Al$_2$AgNi (P4/mmm, #123) by DFT (PBEsol) (remark: without LO-TO splitting) → highest phonon wavenumber at q = 0 (without LO–TO splitting) 333 1/cm
Sc4FeGa3 (P4/mmm) by DFT (PBEsol) → volume 17.2 Å³ per atom
ytterbium trialuminide, film, in (311) orientation,, roughly 8 angstroms thick by MS-PBEl → electronic density of states near the Fermi level (within about 0.2 eV) 0.445 states/eV per atom
La4Zn4Al3In (Pm) by r2SCAN meta-GGA → incompressibility 56 GPa
W$_2$Nb(10-10) surface (P-3m1, #164), 15.6 Å thin film by r2SCAN+SOC → electronic density of states near the Fermi level (within about 0.2 eV) 0.647 states/eV per atom
AuPt$_3$Hf$_4$ (Pm, #6), substitutional nickel on the gold site, substituted fraction x = 1/4 by HSE06 hybrid DFT (remark: doubtful: it includes the strain energy of another functional's geometry) → substitution energy 0.18 eV
NbPdSi (Pnma) by r2SCAN+rVV10 → electronic density of states near the Fermi level (within about 0.4 eV) 0.526 states/eV per atom
Ca$_2$BN$_2$F(001) surface (Pnma, #62), 5.0 Å thin film by HISS → computed direct band gap 2.463 eV
V5Cr6MoGe4 (C2) by r2SCAN meta-GGA → volume 12.6 Å³ per atom
SnGeSi$_2$Se$_8$ (C2, #5), neutral tin vacancy, supercell of 48 atoms by HSE06 hybrid DFT → computed widest band gap in the vicinity of the Fermi level 1.328 eV, computed HOMO-LUMO energy gap ΔE$_{HL}$ 1.328 eV, total spin moment per cell 2 μ_B, maximum site-projected spin moment 0.409 μ_B
VTi$_2$Si$_3$ (Amm2, #38), neutral silicon-on-titanium antisite (site 1 of 2), 36-atom host supercell, chemical potentials taken from the elemental phases by DFT (PBEsol) → E$_f$ 0.64 eV
Pb$_3$SSe$_2$ (C2/m, #12) by vdW-DF-cx → computed electronic band gap 0.22 eV
AuYLaSi$_3$ (Fmmm, #69), neutral silicon-on-gold antisite, 24-atom host supercell, chemical potentials taken from the elemental phases by DFT (PBEsol) (remark: doubtful) → E$_f$ 1.09 eV
Al$_2$ZnNi$_2$(0001) surface (P-3m1, #164), 4.9 Å thin film by r2SCAN meta-GGA → specific surface energy 1.76 J/m2
Sb4Se3Te3 (Immm), (001) surface, 10.8 Å film by DFT (PBEsol) (remark: doubtful) → electronic density of states near the Fermi level (within about 0.2 eV) 0.424 states/eV per atom
ZnCa$_2$O$_3$ (Immm, #71) by r2SCAN meta-GGA → volume 12.4 Å³ per atom
Sn$_6$Ru$_4$Gd (I-42m, #121) by DFT (PBEsol) → lattice parameter a 6.830 Å, lattice parameter c 9.765 Å; vs expt.: a = 6.852 Å (X-ray diffraction)
lanthanum diselenide (Pma2, #28), substitutional antimony on the selenium site (site 4 of 4), substituted fraction x = 1/16 by r2SCAN+rVV10 (remark: doubtful) → total spin moment per cell 0.333 μ_B, maximum site-projected spin moment 0.046 μ_B
SrAg2GaSn (I4mm), In substituting for Ag, 1 in 10 by SevenNet-0 (machine-learned potential) → substitution energy 0.01 eV
Al$_3$GaSc$_4$N$_8$ (Cm, #8) by DFT (PBEsol) → computed widest band gap in the vicinity of the Fermi level 2.235 eV, computed HOMO-LUMO energy gap ΔE$_{HL}$ 2.235 eV
Al$_4$Ti$_2$Hf(101) surface (I4/mmm, #139), 12.4 Å thin film by DFT (PBEsol) → electronic density of states near the Fermi level (within about 0.2 eV) 0.906 states/eV per atom
ilmenite-type calcium metastannate, substitutional potassium on the calcium site, substituted fraction x = 1/6 by r2SCAN+D3(BJ) (remark: doubtful: it includes the strain energy of another functional's geometry) → substitution energy 5.74 eV
NiCo(11-20) surface (P-6m2, #187), 3.7 Å thin film by PBEsol+DMFT → largest lasting magnetic moment of any d shell in the paramagnetic regime 1.680 μ_B, max. instantaneous d moment 1.898 μ_B
silicon(IV) sulfide, film, in (010) orientation,, roughly 12 angstroms thick by DFT (PBEsol) → electron affinity χ 4.08 eV
Cu$_2$Ca$_2$AsSb(11-20) surface (P-6m2, #187), 6.4 Å thin film by r2SCAN+rVV10 → electron affinity χ 3.74 eV
BiGaPt$_2$Hf$_2$(110) surface (I-42d, #122), 4.5 Å thin film by r2SCAN meta-GGA → mean distance to the closest neighbouring atom 2.606 Å, distance between the top and bottom atomic planes of the slab 3.142 Å, closest atom–atom distance 2.524 Å
Pd$_6$Pt$_2$V (Fmmm, #69) by HSE06 hybrid DFT → electronic density of states near the Fermi level (within about 0.2 eV) 0.657 states/eV per atom
Co5Ge3 (P63/mcm), (10-11) surface, 7.4 Å film by DFT (PBEsol) → magnetic moment per atom 0.53 μB/atom
cesium tetrabromothallate (P2$_1$2$_1$2$_1$, #19), substitutional selenium on the bromine site (site 1 of 4), 3.12% Se doping by DFT-LDA → total spin moment per cell 1 μ_B, maximum site-projected spin moment 0.781 μ_B
Ca3W2N6 (I4/mmm), (101) surface, 3.8 Å film by r2SCAN meta-GGA → electron affinity χ 2.28 eV
Al$_3$LuC$_3$ (P6$_3$/mmc, #194), neutral lutetium vacancy, 56-atom host supercell, chemical potentials taken from the elemental phases by r2SCAN meta-GGA (remark: doubtful) → E$_f$ 6.60 eV
FeMn$_5$Ge$_3$ (P6$_3$/mcm, #193), substitutional copper on the manganese site (11-fold site), substituted fraction x = 1/20 by DFT (PBEsol) → lattice parameter a 7.113 Å, lattice parameter c 4.974 Å, doped-site bond distance d$_{avg}$, averaged over the 11 nearest neighbours 2.568 Å, relative change in volume per atom 0.108 %